Calculated properties

Compound	Symmetry	Method	Volume [Å³ per atom]	measured
Nb3PtS8	P-3m1	GFN1-xTB (tight binding)	15	-
LuRbO2	P63/mmc	r2SCAN+D3(BJ)	16	LuRbO2 (R-3m): volume 15.98 Å³/atom (diffraction)
Al4NiIrRu4	P4mm	GGA-PBEsol	13	-
RuO2	P42/mnm	vdW-DF3-opt2	10	volume 10.45 Å³/atom (diffraction)